crystal	space group	system	theory	remark	result	experiment
ordered SbTa0.5Nb0.5S4	-	sheet, strained +0.5% along both in-plane axes	PBE	without LO-TO splitting	highest-frequency Γ mode without LO–TO splitting 335 cm⁻¹	-
HfSiO4	No. 187	+1% (10-10) biaxial strain	r²SCAN	-	calculated lowest direct bandgap 5.280 eV	-
La2Ni2GaAs	Imm2	+1.5% biaxial strain in the (001) plane, other dimensions held	SevenNet-0 (machine-learned potential)	-	elastic strain energy 4.695 meV per atom; avg. in-plane stress (+ = tension) 2.298 GPa	-
ordered Sr0.5Ca0.5ZrO3	No. 44	at a pressure of 20 GPa	LDA	-	calculated lowest direct bandgap 3.780 eV	-
ordered Sn0.25Ge0.375Si0.375	No. 8	-	PET-OMat-S (machine-learned potential)	without LO-TO splitting	highest-frequency Γ mode without LO–TO splitting 401 cm⁻¹	-
WTiO4	No. 65	+3% axial strain in the [001] direction	PBEsol	-	mean atomic volume 10.9 A^3/atom	-
1T-HfS2	-	-	PET-MAD-S 1.6+D3(BJ) (machine-learned potential)	without LO-TO splitting	highest-frequency Γ mode without LO–TO splitting 324 cm⁻¹	highest zone-centre phonon = 340.2 cm⁻¹ (1T, 300 K, Raman scattering)
HfMoPt8	No. 2	+2.4% axial strain in the [001] direction	PBEsol	-	cell length a 4.805 angstrom; length of lattice vector b 4.816 angstrom; lattice constant c 7.539 angstrom; D_calc 19.70 g/cm3; average nearest-neighbor distance 2.738 angstrom; smallest first-neighbour distance of molybdenum 2.748 angstrom	-
YCr2Fe10	Immm	-	PBE	-	magnetization M 1.33 Bohr magnetons per atom	YCr2Fe10 (ThMn12 type, I4/mmm): saturation moment per atom = 1.15 μB (293 K)
ScNbO4	No. 65	-2.4% (010) biaxial strain	MACE-MPA-0 (machine-learned potential)	-	mean atomic volume 11.8 A^3/atom	-
In2Ga3Sb3N8	Pm	-	r²SCAN	doubtful: the gap is so narrow that the bands may be inverted	reciprocal of the direction-averaged inverse hole effective mass 1.569 m_e	-
Cr3Al2B	P4132	-	PBE	-	magnetization M 0.06 Bohr magnetons per atom	-